crystal, space group, method, result, experiment
IrGeP, "P2_13, cubic", DFT (r2SCAN), enthalpy of formation -0.26 eV per atom, -
ThCoSi, "P6_3/mmc, hexagonal", DFT (r2SCAN), largest atomic magnetic moment 0.80 μB; Js 0.13 T; absolute value of the spin polarization at EF 31 %; ferromagnetic stabilization energy relative to the lowest competing magnetic order 5.2 meV per magnetic atom, -
RbAu, "P6_3/mmc, hexagonal", r2SCAN+rVV10, D_calc 6.54 g/cm3; atomisation energy per atom 2.58 eV per atom; density of states at the Fermi energy 0.413 per eV per atom, "RbAu (CsCl type, Pm-3m): density 6.78 g/cm³"
Mg2Ti2AlB10, P6/mmm, DFT (r2SCAN), ρ(300 K) for 8 nm × 8 nm wire from r2SCAN 16.1 μΩ-cm, -
AuGa8, "I4/mmm, tetragonal", DFT-PBEsol, enthalpy of formation -0.02 eV per atom, -
SrPbO2, "C2/c, monoclinic", hybrid DFT (HSE06), computed direct band gap 2.24 eV, -
Tl3BaInI6, "R3c, rhombohedral", r2SCAN+rVV10, enthalpy of formation -0.98 eV per atom, -
Na5CuO2Te, "P4/mmm, tetragonal", "r2SCAN, of the electrons alone, at long wavelengths", refractive index n 1.896; birefringence Δn 0.009, -
Th3N4, "R-3m, rhombohedral", hybrid DFT (HSE06), computed band gap 2.36 eV, band gap 1.7 eV
Ge3Br4Cl2, "P-1, triclinic", "r2SCAN+rVV10, harmonic", "lowest Γ-point optical phonon frequency (r2SCAN, negative if imaginary) 30 cm⁻¹; highest q = 0 phonon frequency from the analytic part of the r2SCAN dynamical matrix 253 cm⁻¹; lowest wavenumber of the cell-doubling phonons calculated with r2SCAN (negative if imaginary) -30 cm⁻¹; most negative vibrational frequency with the r2SCAN meta-GGA (0 if all frequencies are real) -30 cm⁻¹; highest r2SCAN phonon frequency 277 cm⁻¹", -
Ba2TiSnO6, Amm2, DFT (r2SCAN), magnetic moment 0.00 μB per atom, -
Li2ThCl6, P-31m, r2SCAN+U, D_calc 3.48 g/cm3; E_compound − E_competing phases 27 meV atom⁻¹, -
CaRu2P2, "I4/mmm, tetragonal", isotropic Eliashberg theory in r2SCAN, superconducting transition temperature from isotropic Eliashberg theory 0.0 K, -
Pd2ZrIn, "Fm-3m, cubic", DFT (r2SCAN), magnetic moment 0.00 μB per atom, -
C15 LaRu2, Fd-3m, r2SCAN+rVV10, V/N 18.6 Å3/atom, volume 19.05 Å³/atom (diffraction)
CuMg2I5, "P2_1/m, monoclinic", r2SCAN+rVV10, D_calc 4.73 g/cm3; atomisation energy per atom 2.83 eV per atom, -
YCuSi, P63/mmc, DFT (r2SCAN), enthalpy of formation -0.74 eV per atom, -
SrBiO2Br, "Cmcm, orthorhombic", DD-RSH-CAM with spin-orbit coupling, computed energy by which the lowest direct gap exceeds the band gap with the DD-RSH-CAM functional 0.15 eV, -
SrPd2As2, "I4/mmm, tetragonal", DFT (r2SCAN), magnetic moment 0.00 μB per atom, -
KLaHf2O6, R3, DFT (r2SCAN), V/N 13.8 Å3/atom, -
Na2PdCl4, "C2/m, monoclinic", hybrid DFT (HSE06), computed direct band gap 3.00 eV, -
Li2Zn2Ge, I41/amd, DFT-PBEsol, intrinsic resistivity at 300 K 29.4 μΩ-cm, -
rock-salt ScSe, -, "PET-OMAD, harmonic (on a structure that the potential relaxed and DFT didn't)", "frequency of the softest zone-centre optic mode with a machine-learning interatomic potential (negative when imaginary) 246 cm⁻¹; highest Γ-point phonon frequency without LO-TO splitting (machine-learning potential) 246 cm⁻¹; lowest phonon frequency at cell-doubling wavevectors from a machine-learning potential (negative if imaginary) 72 cm⁻¹; MLIP minimum phonon frequency ω_min (negative if imaginary, otherwise 0) 0 cm⁻¹; maximum phonon frequency (machine-learning potential) 250 cm⁻¹; average phonon frequency from a machine-learning interatomic potential 171 cm⁻¹", -
KIO3, R3c, "r2SCAN, of the electrons alone, at long wavelengths", refractive index n 1.815; birefringence Δn 0.138, "KIO3 (monoclinic): refractive index 1.7 (single crystal, at 589 nm, least principal value)"